DFT (LDA) run on Mn5Fe (Cmmm, No. 65) (remark: doubtful: the run may have ended in a false, metastable or unconverged electronic or spin state) finished: N(E) within ~0.2 eV of E_F = 1.614 states/eV per atom, maximum local spin moment = 0.010 μ_B
DFT-HSE06 run on AlB2-type zirconium diboride (P6/mmm, No. 191), -1% biaxial strain in the (10-10) plane finished: volume per atom = 10.0 Å³ per atom [measured: unstrained ZrB2 (P6/mmm): volume 10.18 Å³/atom (diffraction)]
DFT-r2SCAN run on Sc2ZrPd3 (P4/mmm, No. 123) finished: lattice constant a = 3.253 angstrom, cell length c = 10.21 angstrom, density = 7.691 g/cm³, mean NN distance = 2.838 angstrom
DFT-HSE06 run on NaLi2O9 (Imm2, No. 44) finished: N(E) within ~0.4 eV of E_F = 0.202 states/eV per atom, mixing enthalpy with respect to Imm2 LiO3 and Imm2 NaO3 = 1.760 meV/atom
MACE-MPA-0 (machine-learned potential) run on PtSiGe (Pmn21, No. 31) finished: volume per atom = 17.1 Å³ per atom
DFT-HSE06 run on B2NP (P-4m2, No. 115), +1% uniaxial strain along [001] finished: calculated band gap E_g = 1.49 eV
SOGGA run on YNb3Al8 (R3m, No. 160) finished: calculated band gap E_g = 0.00 eV
PBEsol+SOC run on CuSiP2 (I-42d, No. 122) finished: calculated band gap E_g = 0.00 eV